When neutral antisite Rh on the Cu sublattice (site 3 of 3) in Rh3Cu5 (R-3m) (32-atom cell, Cu-rich) is calculated with SevenNet-l3i5 (machine-learned potential), the ΔEf is -0.06 eV. We ran HSE12s on In8P7As (Pmmm) and found that its density of states within about 0.4 eV of the Fermi energy is 0.371 states/eV per atom. When a freestanding sheet of HfPt2S3Se3 (Cm) (3 layers) is calculated with rVV10 (remark: doubtful), the VBM depth below vacuum is 5.68 eV. We ran MEAM (force field) on Ni5Cu4 (I4/mmm) (remark: without LO-TO splitting) and found that its highest phonon wavenumber at q = 0 (without LO–TO splitting) is 268 cm^-1. When Cu substituting for Ag in AuAg2 (I4/mmm) (1 in 18) is calculated with HSE06, the substitution energy E_sub is 0.20 eV. When 5H-CaAlSi (P-6m2) is calculated with MS-B86bl, the density of states within about 0.4 eV of the Fermi energy is 0.322 states/eV per atom. We ran PBEsol on a Mg8In3(100) slab (C2/m) (4.8 Å film) and found that its workfunction is 3.69 eV. When a Hf6VAs2(10-10) slab (P-62m) (6.4 Å film) is calculated with HSE06 (remark: doubtful: it includes the strain energy of another functional's geometry), the surface energy γ is 1.60 J m⁻². We ran HISS on hexagonal La2O3 and found that its compression modulus is 129 GPa. In experiments on it, the bulk modulus is 113 GPa (powder, high-pressure equation of state). We ran r2SCAN on neutral antisite Ge on the vanadium sublattice (site 1 of 5) in V12RuGe3 (Pmmm) (32-atom cell) and found that its density of states within about 0.4 eV of the Fermi energy is 0.871 states/eV per atom. We ran HSE06 on a neutral Sc-site vacancy in ScMoO4F (C2/m) (28-atom cell) and found that its calculated width of the largest electronic gap close to EF is 2.406 eV, its calculated occupied-unoccupied gap is 1.957 eV, its total spin magnetic moment of the cell is 3 μ_B and its max. atomic spin moment ms is 0.811 μ_B. We ran r2SCAN on an Y4Au3Zn(110) slab (P4/mmm) (12.6 Å film) and found that its surface energy γ is 1.10 J m⁻². We ran optB88-vdW on a Zr6RuIn(10-10) slab (R-3) (9.3 Å film) and found that its workfunction is 3.86 eV. When the (110) surface of BaCa4Te5 (C2/m) (8.6 Å film) is calculated with PET-OMat-S (machine-learned potential), the surface energy γ is 0.58 J m⁻². When a neutral Mg-site vacancy in MgTiCu4 (F-43m) (24-atom cell) is calculated with r2SCAN, the density of states within about 0.4 eV of the Fermi energy is 0.667 states/eV per atom. When vanadium substituting for Al in D0c Pt3Al (1 in 8) is calculated with HISS, the density of states within about 0.4 eV of the Fermi energy is 0.388 states/eV per atom.